## orthorhombic CuAuSn<sub>8</sub> in C222, No. 21
SevenNet-0 (machine-learned potential) results
Hill-averaged shear modulus G<sub>H</sub>: 7.50 GPa
Hill-averaged Young's modulus: 21.38 GPa

## trigonal Ta<sub>3</sub>Nb<sub>3</sub>C<sub>2</sub>S<sub>4</sub> in P-3m1, No. 164
MACE-MPA-0 (machine-learned potential) results
Hill-averaged shear modulus G<sub>H</sub>: 42.37 GPa
Hill-averaged Young's modulus: 117.5 GPa
elastic stiffness c11: 274.3 GPa
elastic stiffness c12: 109.8 GPa
elastic stiffness c13: 130.0 GPa
elastic stiffness c33: 278.5 GPa

## tetragonal Pd<sub>3</sub>Cu in I4/mmm, No. 139
MACE-MPA-0 (machine-learned potential) results
Hill-averaged shear modulus G<sub>H</sub>: 49.38 GPa
Hill-averaged Young's modulus: 133.1 GPa
elastic stiffness c11: 175.6 GPa
elastic stiffness c12: 137.4 GPa
elastic stiffness c13: 125.0 GPa
elastic stiffness c33: 185.2 GPa

## monoclinic ZrNbSi<sub>4</sub> in C2/m, No. 12
SevenNet-0 (machine-learned potential) results
Hill-averaged shear modulus G<sub>H</sub>: 49.79 GPa
Hill-averaged Young's modulus: 134.0 GPa
Poisson's ratio (Voigt–Reuss–Hill average): 0.346
isotropic aggregate V<sub>P</sub>: 6.412 km s⁻¹
S-wave velocity of the polycrystalline material: 3.112 km s⁻¹
Debye characteristic temperature from elastic data: 413.5 K

## cubic VSi in Fm-3m, No. 225
CHGNet 0.3.0 (machine-learned potential) results
Hill-averaged shear modulus G<sub>H</sub>: 44.92 GPa
Hill-averaged Young's modulus: 122.4 GPa
elastic stiffness c11: 381.5 GPa
elastic stiffness c12: 31.44 GPa
elastic stiffness c44: 8.97 GPa
Poisson's ratio (Voigt–Reuss–Hill average): 0.362

## SnI4 in P-43m
PET-OMat-S+D3(BJ) (machine-learned potential) results
Hill-averaged shear modulus G<sub>H</sub>: 4.42 GPa
Hill-averaged Young's modulus: 10.19 GPa
elastic stiffness c11: 9.69 GPa
elastic stiffness c12: 2.46 GPa
elastic stiffness c44: 5.07 GPa
Poisson's ratio (Voigt–Reuss–Hill average): 0.151

## rhombohedral AsSbSeTe<sub>2</sub> in R3m, No. 160
MACE-MPA-0+D3(BJ) (machine-learned potential) results
Hill-averaged shear modulus G<sub>H</sub>: 15.75 GPa
Hill-averaged Young's modulus: 39.17 GPa
elastic stiffness c11: 73.53 GPa
elastic stiffness c12: 22.98 GPa
elastic stiffness c13: 20.17 GPa
elastic stiffness c33: 18.48 GPa

## Mo in Im-3m
LDA results
remark: doubtful
Hill-averaged shear modulus G<sub>H</sub>: 125.3 GPa
Hill-averaged Young's modulus: 328.8 GPa
elastic stiffness c11: 508.8 GPa
elastic stiffness c12: 184.2 GPa
elastic stiffness c44: 105.2 GPa
experiment: shear modulus 120 GPa (polycrystal, arc-cast), Young's modulus 320 GPa (bcc, 293 K), C11 460 GPa (single crystal, 293 K, ultrasonic), C12 173 GPa (bcc), C44 109 GPa (bcc, single crystal)

## cubic MgFe<sub>2</sub>O<sub>4</sub> in Fd-3m, No. 227
MACE-MPA-0 (machine-learned potential) results
remark: not the ground state
Hill-averaged shear modulus G<sub>H</sub>: 69.73 GPa
Hill-averaged Young's modulus: 182.3 GPa
elastic stiffness c11: 219.7 GPa
elastic stiffness c12: 126.8 GPa
elastic stiffness c44: 91.57 GPa
experiment: MgFe2O4 (alloy, Fd-3m): shear modulus 80.1 GPa (ultrasonics at 300 MPa)

## VTaNbC3 in I4mm
SevenNet-l3i5 (machine-learned potential) results
Hill-averaged shear modulus G<sub>H</sub>: 164.6 GPa
Hill-averaged Young's modulus: 425.0 GPa
elastic stiffness c11: 576.5 GPa
elastic stiffness c12: 311.1 GPa
elastic stiffness c13: 144.5 GPa
elastic stiffness c33: 697.9 GPa

## hexagonal InN in P6<sub>3</sub>/mmc, No. 194
SevenNet-l3i5 (machine-learned potential) results
Hill-averaged shear modulus G<sub>H</sub>: 37.24 GPa
Hill-averaged Young's modulus: 104.3 GPa
energy relative to wurtzite: 367.6 meV atom⁻¹
Poisson's ratio (Voigt–Reuss–Hill average): 0.400

## tetragonal Na<sub>2</sub>Zn<sub>2</sub>SiSe in P4mm, No. 99
PBEsol results
Hill-averaged shear modulus G<sub>H</sub>: 14.05 GPa
Hill-averaged Young's modulus: 37.63 GPa
elastic stiffness c11: 93.55 GPa
elastic stiffness c12: 10.07 GPa
elastic stiffness c13: 20.61 GPa

## tetragonal Ga<sub>2</sub>AlPAs<sub>2</sub> in I-4m2, No. 119
PET-MAD-S 1.6 (machine-learned potential) results
Hill-averaged shear modulus G<sub>H</sub>: 42.57 GPa
Hill-averaged Young's modulus: 106.0 GPa
elastic stiffness c11: 134.9 GPa
elastic stiffness c12: 23.02 GPa
elastic stiffness c13: 50.12 GPa
elastic stiffness c33: 108.9 GPa

## GaAs in P63mc, on the lattice of InAs
r2SCAN results
Hill-averaged shear modulus G<sub>H</sub>: 30.04 GPa
Hill-averaged Young's modulus: 61.72 GPa
elastic stiffness c11: 60.65 GPa
elastic stiffness c12: 4.57 GPa
elastic stiffness c13: -1.76 GPa
elastic stiffness c33: 72.66 GPa
experiment: unstrained GaAs (F-43m): shear modulus 48.7 GPa, Young's modulus 119 GPa (single crystal)

## B2 NiAl
MEAM (force field) results
Hill-averaged shear modulus G<sub>H</sub>: 72.37 GPa
Hill-averaged Young's modulus: 188.5 GPa
elastic stiffness c11: 202.0 GPa
elastic stiffness c12: 137.2 GPa
elastic stiffness c44: 122.8 GPa
Poisson's ratio (Voigt–Reuss–Hill average): 0.302
experiment: shear modulus 71.5 GPa (B2, 298 K), Young's modulus 188 GPa, C11 211.5 GPa (single crystal), C12 135.4 GPa (single crystal), C44 113 GPa (β2 (CsCl type), single crystal, 298 K), Poisson's ratio 0.307

## zinc blende HgSe in F-43m, No. 216
Stillinger-Weber (force field) results
Hill-averaged shear modulus G<sub>H</sub>: 18.81 GPa
Hill-averaged Young's modulus: 50.32 GPa
elastic stiffness c11: 70.47 GPa
elastic stiffness c12: 42.16 GPa
elastic stiffness c44: 22.76 GPa
experiment: shear modulus 14.8 GPa (isotropic average of measured elastic constants), C11 59.5 GPa (300 K, 10 MHz ultrasonic pulse-echo), C12 51.9 GPa, C44 22.7 GPa (zinc blende, 292 K, ultrasound)

## cubic K<sub>2</sub>AgAlCl<sub>6</sub> in Fm-3m, No. 225
r2SCAN results
Hill-averaged shear modulus G<sub>H</sub>: 12.29 GPa
Hill-averaged Young's modulus: 32.88 GPa
elastic stiffness c11: 56.19 GPa
elastic stiffness c12: 22.64 GPa
elastic stiffness c44: 9.96 GPa

## cubic Ta<sub>6</sub>AlSb in Pm-3, No. 200
PET-OMAD-S (machine-learned potential) results
Hill-averaged shear modulus G<sub>H</sub>: 80.05 GPa
Hill-averaged Young's modulus: 209.0 GPa
elastic stiffness c11: 333.2 GPa
elastic stiffness c12: 102.2 GPa
elastic stiffness c44: 62.41 GPa
Poisson's ratio (Voigt–Reuss–Hill average): 0.306

## InSb, on the lattice of GaSb
LDA results
Hill-averaged shear modulus G<sub>H</sub>: 19.21 GPa
Hill-averaged Young's modulus: 54.38 GPa
elastic stiffness c11: 122.4 GPa
elastic stiffness c12: 99.68 GPa
elastic stiffness c44: 27.33 GPa
experiment: unstrained InSb (F-43m): C12 36.45 GPa (300 K, ultrasound); unstrained InSb (cubic, F-43m): C44 30.2 GPa (single crystal, 298 K); unstrained InSb (zinc blende, F-43m): C11 66.08 GPa (300 K); unstrained InSb (zincblende, F-43m): shear modulus 24.2 GPa (isotropic polycrystal average), Young's modulus 61.9 GPa (isotropic polycrystal average)

## willemite-II Si<sub>3</sub>N<sub>4</sub>
non-SCC DFTB (tight binding) results
Hill-averaged shear modulus G<sub>H</sub>: 148.1 GPa
Hill-averaged Young's modulus: 389.0 GPa
relative energy E<sub>rel</sub> (reference: P63/m structure): 18.68 meV atom⁻¹
Poisson's ratio (Voigt–Reuss–Hill average): 0.313
estimated Vickers hardness (empirical correlation): 22.37 GPa
isotropic aggregate V<sub>P</sub>: 12.47 km s⁻¹
experiment: Si3N4 (P63/m): shear modulus 120 GPa (ceramic, 298 K, hot-pressed with MgO sintering aid), Vickers hardness 20 GPa (load 5 N); Si3N4 (amorphous): Poisson's ratio 0.27 (298 K); Si3N4 (hexagonal): Young's modulus 310 GPa; Si3N4 (phase not stated): longitudinal speed of sound 11 km/s (approximate)

## PtZn3Se3Te in P4/mmm
PET-OMat-S (machine-learned potential) results
Hill-averaged shear modulus G<sub>H</sub>: 32.02 GPa
Hill-averaged Young's modulus: 84.09 GPa
elastic stiffness c11: 132.6 GPa
elastic stiffness c12: 47.40 GPa
elastic stiffness c13: 40.58 GPa
elastic stiffness c33: 152.7 GPa

## tetragonal SrAsNO<sub>2</sub> in P4/mmm, No. 123
MACE-MPA-0 (machine-learned potential) results
Hill-averaged shear modulus G<sub>H</sub>: 103.9 GPa
Hill-averaged Young's modulus: 250.3 GPa
max. Γ phonon freq. (computed cell): 610.5 cm⁻¹
Poisson's ratio (Voigt–Reuss–Hill average): 0.204
isotropic aggregate V<sub>P</sub>: 6.932 km s⁻¹
S-wave velocity of the polycrystalline material: 4.225 km s⁻¹

## R8 Si in R-3, No. 148
GFN1-xTB (tight binding) results
Hill-averaged shear modulus G<sub>H</sub>: 43.70 GPa
Hill-averaged Young's modulus: 109.1 GPa
elastic stiffness c11: 139.8 GPa
elastic stiffness c12: 43.37 GPa
elastic stiffness c13: 46.22 GPa
elastic stiffness c33: 103.8 GPa
experiment: Si (Fd-3m): shear modulus 66.5 GPa, Young's modulus 162 GPa

## tetragonal FePtCo<sub>6</sub> in P4/mmm, No. 123
MACE-MPA-0 (machine-learned potential) results
Hill-averaged shear modulus G<sub>H</sub>: 90.98 GPa
Hill-averaged Young's modulus: 235.2 GPa
elastic stiffness c11: 264.8 GPa
elastic stiffness c12: 150.4 GPa
elastic stiffness c13: 153.0 GPa
elastic stiffness c33: 256.7 GPa